With PBEsol, we obtain for BaTaTe₃ [P6₃/mmc] (under 4.5 GPa) a volume of 28 A^3/atom. Calculations on Ge2InGa3S8 [C222] with PBE yield a volume of 20 A^3/atom. With SevenNet-l3i5 (machine-learned potential), we obtain for Pb₂SrInO₆ [Fm3̄m] a volume of 17 A^3/atom. Calculations on FeMoPSb [P3m1] with PBEsol yield a volume of 15 A^3/atom. With rev-vdW-DF2, we obtain for CdI2-type HfSe₂ ((0001) in-plane biaxial strain of +1.5%) a volume of 26 A^3/atom. Calculations on ordered CoGe₀.₂₅Si₀.₇₅ [P2₁] with SevenNet-0 (machine-learned potential) yield a volume of 11 A^3/atom. With PET-OMAD-S (machine-learned potential), we obtain for GeSi4 [R3m] (+1% biaxial strain in the (10-10) plane) a volume of 21 A^3/atom. With PET-OMat-S (machine-learned potential), we obtain for PtNiSi [F-43m] a volume of 15 A^3/atom. Calculations on WTiC [R3m] with PBE yield a volume of 13 A^3/atom. When unstrained LiNbO2 (P63/mmc) is measured, the volume is 9.66 Å³/atom (diffraction). Calculations on lithium niobite (LiNbO₂) ((0001) in-plane biaxial strain of +0.5%) with MACE-MPA-0 (machine-learned potential) yield a volume of 10 A^3/atom. Calculations on ordered Hf₀.₅Zr₀.₅Si₀.₅Ge₀.₅ [Pm] with PET-MAD-S 1.6 (machine-learned potential) yield a volume of 18 A^3/atom. With PBEsol, we obtain for Mg₇S₄Se₃ [R3m] a volume of 24 A^3/atom. With PET-OMAD-S (machine-learned potential), we obtain for Cd₃HgZn₂S₆ [Cm] a volume of 23 A^3/atom. When AlF3 (R-3c) is measured, the volume is 10.92 Å³/atom (diffraction). With PBEsol, we obtain for rhombohedral AlF₃ a volume of 11 A^3/atom. Measurements on BAs (F-43m) find a volume of 13.63 Å³/atom (diffraction). With optB88-vdW, we obtain for BAs [P6₃/mmc] a volume of 19 A^3/atom. With PBE, we obtain for ordered Sc₀.₅In₀.₅N [P4/mmm] a volume of 12 A^3/atom. When BN (F-43m) is measured, the volume is 5.91 Å³/atom (diffraction). With rSCAN, we obtain for w-BN [P63mc] a volume of 6 A^3/atom. Calculations on TiSnTe₄ [P3m1] (under 1.5 GPa) with LDA yield a volume of 27 A^3/atom. Calculations on Pb2ZrNbO6 [P4/mmm] with LDA yield a volume of 13 A^3/atom. Calculations on NbW₂Mo [P2/m] with PBE yield a volume of 16 A^3/atom. With GFN1-xTB (tight binding), we obtain for Nb₂MoReS₈ [Pmm2] (-0.8% [100] uniaxial strain) a volume of 16 A^3/atom. In the lab, unstrained SiC (R3m) shows a volume of 10.34 Å³/atom (diffraction). Calculations on 4H-SiC [P63mc] (+1.6% uniaxial strain along [1-100]) with GFN1-xTB (tight binding) yield a volume of 11 A^3/atom. With PET-OMat-S (machine-learned potential), we obtain for VMo₂N₃ [P6̄m2] ((112̄0) in-plane biaxial strain of +2.4%) a volume of 10 A^3/atom. With PBEsol, we obtain for GdYTe₂ [P6̄m2] ((112̄0) in-plane biaxial strain of -1.2%) a volume of 28 A^3/atom. With PET-OMat-S (machine-learned potential), we obtain for V₂SeP [P6̄m2] a volume of 15 A^3/atom. With MACE-MPA-0 (machine-learned potential), we obtain for NaBiSn2O6 [P4mm] (at 4.5 GPa) a volume of 14 A^3/atom. Calculations on CdHgSnS₄ [I4̄] with PET-OMat-S (machine-learned potential) yield a volume of 27 A^3/atom. Calculations on ordered KBr₀.₅Cl₀.₅ [P4/mmm] with PBEsol yield a volume of 28 A^3/atom. With PBEsol, we obtain for HfZr₂GeS₈ [Pmm2] a volume of 19 A^3/atom. Experiment gives BiScO3 (C2) a volume of 13.73 Å³/atom (diffraction). With SevenNet-0 (machine-learned potential), we obtain for BiScO₃ [R3m] a volume of 15 A^3/atom. Calculations on Fe₂CoPd [P4/mmm] with SevenNet-l3i5 (machine-learned potential) (remark: doubtful: it relaxed to a cell whose proportions differ from the given one's by over 8%) yield a volume of 13 A^3/atom. Calculations on Cd4HgSe2Te3 [Imm2] with PET-OMat-S+D3(BJ) (machine-learned potential) yield a volume of 32 A^3/atom.